First-principles data

## Fe3Co4Ge in P4/mmm, at 8 GPa
TASK results
N(E) within ~0.2 eV of EF: 0.185 states/eV per atom
spin polarization near the Fermi level: 49.15 %
maximum local spin moment: 3.159 μ_B

## AlCl3 (aluminium trichloride) in R-3
HSE06+D3 results
calculated bandgap: 6.97 eV

## CoSn2 in I4/mcm, +3% uniaxial strain along [110]
LDA+SOC results
N(E) within ~0.2 eV of EF: 0.521 states/eV per atom

## MgFeO2 in I41/amd
DFT (r2SCAN) results
remark: doubtful: the run may have ended in a false, metastable or unconverged electronic or spin state
lowest zone-center optical phonon frequency (negative if imaginary): -590.8 cm^-1

## CaZrIr in P4/nmm
DFT-LDA results
N(E) within ~0.2 eV of EF: 1.043 states/eV per atom

## Cs2Mg2SbBi in P4mm
vdW-DF results
average electron effective mass: 0.10 m0

## PbZn3SSe3 in Cm
DFT (PBEsol) results
orientationally averaged effective hole mass (harmonic average): 0.658 m0
GH: 14.95 GPa
aggregate Young's modulus Y (VRH): 40.05 GPa
νH: 0.340
longitudinal sound velocity vl (polycrystalline): 3.248 km/s

## ordered Ba0.8Ca0.2Se in R-3m, on the lattice of Ba4CaTe5
MACE-MPA-0 (machine-learned potential) results
lowest zone-center optical phonon frequency (negative if imaginary): -26.24 cm^-1

## HfTi2S6 in P-31m
PET-MAD-S 1.6+D3(BJ) (machine-learned potential) results
remark: without LO-TO splitting
highest phonon wavenumber at q = 0 (without LO–TO splitting): 373 cm^-1

## GeSi3C6 in Cm
DFT (r2SCAN) results
unit-cell edge length a: 16.78 Å
lattice parameter b: 2.825 Å
unit-cell edge length c: 4.250 Å
ρ_calc: 3.892 g cm⁻³
average nearest-neighbour interatomic distance: 1.716 Å
conventional-cell β: 104.1 degrees

## TiSnO4 in I41md
DFT (r2SCAN) results
largest normal-mode wavenumber at the simulation cell's Brillouin-zone center: 780.4 cm^-1
energy of mixing ΔE_mix (reference states: TiO2 and SnO2, both in space group P42/mnm): 41.75 meV atom⁻¹

## Na2NiZnO4 in P2/m, +2.4% uniaxial strain along [100]
r2SCAN+rVV10 results
N(E) within ~0.2 eV of EF: 0.236 states/eV per atom
energy relative to the unstrained structure: 3.413 meV atom⁻¹
applied uniaxial stress (σ > 0 for tension): 4.590 GPa

## In2Ga2PAs3 in R3m, +1% biaxial strain in the (10-10) plane
Hartree-Fock results
volume per atom: 26.3 Å^3/atom

## In4AsPBi2 in I-4, +1.5% biaxial strain in the (001) plane
N12 results
energy relative to the unstrained structure: 2.494 meV atom⁻¹
average in-plane normal stress (+ tensile, − compressive): 0.842 GPa

## B2 ScAl in Pm-3m
DFT (PBEsol) results
N(E) within ~0.4 eV of EF: 0.508 states/eV per atom
GH: 45.03 GPa
aggregate Young's modulus Y (VRH): 114.2 GPa
single-crystal elastic constant C11: 99.42 GPa
single-crystal elastic constant C12: 73.26 GPa
single-crystal elastic constant C44: 96.13 GPa

## GaBAs2 in R3m, at 5 GPa
DFT (r2SCAN) results
remark: without LO-TO splitting
highest phonon wavenumber at q = 0 (without LO–TO splitting): 674 cm^-1

## ZrScInAl in I4/mmm
DFT (r2SCAN) results
volume per atom: 20.6 Å^3/atom

## K2LiP in R3m
DFT (PBEsol) results
calculated direct gap Eg,dir: 0.178 eV

## TiAuZnGa in Pmmm
SG4 results
lowest zone-center optical phonon frequency (negative if imaginary): 96.39 cm^-1

## Be2Si2PAs3 in C2
r2SCAN-L results
formation energy per atom: -0.30 eV atom⁻¹

## Mo3SSe4Te in Cm, -1.2% biaxial strain in the (100) plane
PET-OMat-S+D3(BJ) (machine-learned potential) results
lowest zone-center optical phonon frequency (negative if imaginary): 88.87 cm^-1

## Lu2Mn3Fe in R-3m
SevenNet-0 (machine-learned potential) results
K0: 101 GPa

## LaSc2In2N5 in Imm2
mBEEF results
remark: doubtful: it includes the strain energy of another functional's geometry
formation energy per atom: -0.97 eV atom⁻¹

## ordered Ba0.5Sr0.5Au2 in Immm
MACE-MPA-0 (machine-learned potential) results
K0: 44 GPa

## AgIn2AsS2 in I-4m2, at 4 GPa
hybrid DFT (HSE06) results
calculated bandgap: 0.93 eV

## InS (indium(II) sulfide) in Pnnm, +0.8% biaxial strain in the (001) plane
PBEsol on HSE06 bands+SOC results
isotropically averaged electron mobility μe at 300 K: 80.43 cm² V⁻¹ s⁻¹
average in-plane electron mobility at 300 K (strain plane): 83.45 cm² V⁻¹ s⁻¹
300 K electron mobility, perpendicular to the plane of strain: 74.40 cm² V⁻¹ s⁻¹
μp at 300 K (isotropic average): 58.29 cm² V⁻¹ s⁻¹
in-plane averaged hole mobility μh (strained plane, T = 300 K): 60.16 cm² V⁻¹ s⁻¹
hole mobility μh normal to the plane of strain at 300 K: 54.56 cm² V⁻¹ s⁻¹
expt.: unstrained InS (Pnnm): electron mobility 50 cm²/(V s) (single crystal, 295 K, Hall mobility, Hall effect)

## Ag3PS4 (silver orthothiophosphate) in Pmn21, +1% biaxial strain in the (001) plane
DFT (PBEsol) results
volume per atom: 20.8 Å^3/atom
expt.: unstrained Ag3PS4 (Pmn21): volume 21.32 Å³/atom (diffraction)

## Hg2SnGeP4 in I-4
DFT (r2SCAN) results
ρ_calc: 6.224 g cm⁻³
average nearest-neighbour interatomic distance: 2.421 Å
unit-cell edge length a: 5.819 Å
unit-cell edge length c: 11.29 Å
⟨d⟩ from the Ge site to its 4 NNs: 2.345 Å

## LaTiN2 in R-3m
DFT (PBEsol) results
lowest zone-center optical phonon frequency (negative if imaginary): 120.9 cm^-1
phonon resistivity ρph perpendicular to c at T = 300 K: 21.14 μΩ-cm
phonon-induced electrical resistivity in the c direction at 300 K: 23.81 μΩ-cm
electron-phonon coupling parameter: 0.557
mean free path le of conduction electrons at 300 K: 5.819 nm

## AlSiO3 in P-31m
r2SCAN+D3(BJ)-ATM results
orientationally averaged effective hole mass (harmonic average): 0.899 m0
largest normal-mode wavenumber at the simulation cell's Brillouin-zone center: 854.4 cm^-1

## MgScNO in P4/mmm, at 12 GPa
DFT (r2SCAN) results
volume per atom: 10.0 Å^3/atom

## Ba2In2O5 in P4/mmm
hybrid DFT (HSE06) results
calculated bandgap: 1.44 eV
expt.: Ba2In2O5 (Ima2): optical gap 2.94 eV (at an unstated temperature, by diffuse reflectance spectroscopy, on a polycrystal)